Calculated properties

Fe₆AlGe [P4/mmm], (1 1 2) facet; r²SCAN; work function: 4.69 eV
MgHgZn₂S₄ [I4̄2m]; HSE06, on r2SCAN's cells; HSE06 gap's slope with the logarithm of the volume: -3.67 eV; HSE06 gap's slope with pressure: 53.9 meV per GPa
pyrochlore bismuth tin oxide [Fd3̄m], neutral oxygen vacancy; r²SCAN; change of the net moment by a vacancy: 0.00 μB
Tl6CdBr8 [Fm-3m]; HSE; calculated least direct gap: 2.92 eV
SrCu₂GeS₄ [I4̄2m]; HSE06+D3; calculated band gap: 1.75 eV; vs measured: SrCu2GeS4 (trigonal): band gap 2.8 eV
Gd₂TiO₅ [Pnma]; r2SCAN+U (remark: the magnetic order is undecided); net magnetic moment: 0.00 μB/atom
chalcopyrite BeGeAs₂, (1 0 2) facet; r²SCAN; surface energy: 0.97 J/m2
Ca₃Ga₂O₆ [P2₁/c]; r²SCAN; density: 3.55 g/cm³; energy above competing phases: 71 meV/atom; cohesive energy: 5.31 eV/atom
Rb₂SnTe₅ [I4/mcm]; r2SCAN+rVV10; volume: 36.7 Å³/atom
chalcopyrite CdSiAs2 [I-42d]; G0W0 from r2SCAN; calculated band gap by G0W0: 1.58 eV; vs measured: band gap 1.55 eV
K₂TeOF₄ [Cmcm]; r2SCAN+rVV10; volume: 16.8 Å³/atom; vs measured: volume 17.95 Å³/atom (diffraction)
ScSbSe3 [Pnma]; a fit to the RPA's screening (on r2SCAN's bands); inverse range of the screening: 1.21 Å⁻¹
PdCu3Ga8 [P4/mmm]; r²SCAN; net magnetic moment: 0.00 μB/atom
Rh₂CdGe [Fm3̄m]; r²SCAN; bulk modulus: 181 GPa
TiVO₄ [C222₁], (1 0 1) facet; r2SCAN+U+rVV10; ionization energy: 5.11 eV
Na₂NiF₄ [Pbam], (1 1 1) facet; r²SCAN; surface energy: 0.60 J/m2
Sr₂PdGa [Amm2]; r2SCAN+rVV10; volume: 29.1 Å³/atom
trinickel boride [Pnma], (1 0 1) facet, ISPIN = 1; DFT-LDA; work function: 5.10 eV
Sc₅TlGa₂ [I4/mcm], (0 0 1) facet; r²SCAN; work function: 4.24 eV
ordered Mg₀.₂₅Zn₀.₇₅Se [I4̄2m], (1 0 2) facet; r2SCAN+rVV10; surface energy: 0.56 J/m2
La₂PdGa₃ [Cm], (2 0 1̄) facet; r²SCAN (remark: on the first side of (20−1), next to Ga, La and Pd); barrier to splitting adsorbed N2 in r2SCAN: 1.14 eV; barrier to splitting gaseous N2 in r2SCAN: 0.52 eV; energy of N2's fragments side by side in r2SCAN: -1.10 eV; transition-state energy for splitting N2 in r2SCAN: 0.522 eV
Y₄HfN₅ [Immm]; DFT-LDA (remark: 100% if the elements aren't told apart); share of the equilibrium shape on its main form of face: 66 %
AgAlSnSe4 [I-4]; r2SCAN+rVV10; net magnetic moment: 0.00 μB/atom
Nb₃₆CrSi₂₃ [Pmm2]; r²SCAN; net magnetic moment: 0.04 μB/atom